{"formula": "SiC2H4F4", "sg": "P-1", "xc": "r²SCAN+rVV10", "cell volume per atom [Å3/atom]": 11}
{"formula": "indium(III) arsenide (InAs)", "observed": "volume 27.79 Å³/atom (diffraction)", "xc": "r²SCANh", "cell volume per atom [Å3/atom]": 28}